Computed values

Formula  Space group  Case  Theory  Remark  Result  experiment
RaAuTeF  P4/nmm  -  r²SCAN  without LO-TO splitting  highest phonon wavenumber at q = 0 (without LO–TO splitting) 224 cm-1  -
tantalum ruthenium vanadium nitride (Ta2Ru3VN6)  P-6m2  -  LDA  -  electronic DOS in a window of about ±0.4 eV centered on the Fermi energy 0.790 states/eV per atom  -
SrNi2Si  Pmmn  -  r²SCAN  -  calculated density 5.273 g cm⁻³; average nearest-neighbor distance ⟨dNN⟩ 2.491 Å; lattice constant a 3.993 Å; length of lattice vector b 6.482 Å; lattice constant c 5.672 Å; mean bond length between the Sr site and its 14 nearest neighbours 3.323 Å  a = 4.03, b = 6.512, c = 5.684 Å (X-ray diffraction, on the paper's own axes)
ZrSSe  P-3m1  -  HSE06+D3(BJ)  -  calculated E_gap 1.00 eV  band gap 1.46 eV (single crystal, n-type, approximate)
intermetallic MgGa2  R-3m  -  GGA-PBEsol  -  ΔEf 0.02 eV atom⁻¹  MgGa2 (phase not stated): formation enthalpy -27.72 kJ/mol, or -0.09575 eV/atom (derived from measured fusion and liquid mixing enthalpies, fusion and mixing calorimetry)
intermetallic ZrPtIn  F-43m  -  r²SCAN  -  wavenumber of the lowest-lying optical phonon at the Brillouin zone centre (negative if imaginary) 138.7 cm-1; mean linear expansion coefficient α at 300 K 7.966 ppm/°C; Grüneisen constant γ at 300 K 1.662  -
NbAu2Ga  Cmmm  -  r2SCAN+SOC  -  cell volume per atom 17.0 Å^3/atom  -
intermetallic Zr2TiPt  P4/mmm  with the lattice vectors of Zr2TiNi  EAM (force field)  without LO-TO splitting  highest phonon wavenumber at q = 0 (without LO–TO splitting) 281 cm-1  -
tin sesquioxide  P21/c  (001) in-plane biaxial strain of -2.25%  GGA-PBEsol  -  static dielectric constant ε0 21.0  -
calcium carbide  P42/mnm  -  GGA-PBEsol  -  mean electronic dielectric constant ε∞ 3.822; static refractive index n(0) averaged over directions 1.955; ne − no -0.071  CaC2 (orthorhombic): size of the birefringence 0.05; CaC2 (phase not stated): refractive index 1.75 (at 589 nm, tetragonal form)
scandium indium gallium nitride (Sc2In2GaN5)  R3m  -  GGA-PBEsol  -  cell volume per atom 11.4 Å^3/atom  -
InSc3O4Cl2Br2  Fmm2  -  r2SCAN+D3(BJ)  -  mean In–neighbor distance (4 nearest neighbors) 2.210 Å  -
intermetallic TiTaMnNi  F-43m  ε_biax = +1% in the (001) plane, all other strains zero  HSE  -  wavenumber of the lowest-lying optical phonon at the Brillouin zone centre (negative if imaginary) 156.1 cm-1  -
intermetallic NbRu2Cu  P4/mmm  -  MGGAC  -  electronic DOS in a window of about ±0.2 eV centered on the Fermi energy 0.889 states/eV per atom; Fermi-surface average of vF 3.548 10⁵ m/s  -
Mg2Be2Se3Te  R3m  uniaxially strained by +1% along [1-100]  MACE-MPA-0 (machine-learned potential)  -  cell volume per atom 23.6 Å^3/atom  -
potassium gallium aluminum oxide (K2GaAlO4)  I-4  -  HSE  -  calculated E_gap 5.45 eV  -